VPd₂Ag (P4/mmm, tetragonal); hybrid DFT (HSE06); energy of formation: -0.21 eV per atom
1T-NbSe₂ (P3̄m1, trigonal), under uniaxial strain of +0.75% in the [11̄00] direction; r2SCAN+D3(BJ); volume: 21.9 Å³ per atom [experiment: unstrained NbSe2 (P-6m2): volume 22.24 Å³/atom (diffraction)]
W2B3 (Imm2); MS0; energy of formation: -0.16 eV per atom
ReRh2 (Cmcm), -1% biaxial strain in the (010) plane; SevenNet-0 (machine-learned potential); volume: 14.3 Å³ per atom
Al₃PAsSb (Cm, monoclinic), at 1 gigapascals; DFT (r2SCAN) (remark: without LO-TO splitting); top optical phonon: 425 cm⁻¹
CdGa₂S₄ (P4̄2m, tetragonal); DFT (PBEsol); static permittivity: 9.5 [experiment: CdGa2S4 (I-4): static permittivity 12.3 (in the basal plane, 300 K)]
CuZr₂As₃ (P4̄m2, tetragonal); hybrid DFT (HSE06); computed band gap: 0.00 eV
CuCdAlS3 (Cm), +1% biaxial strain in the (001) plane; DSH; computed band gap: 2.65 eV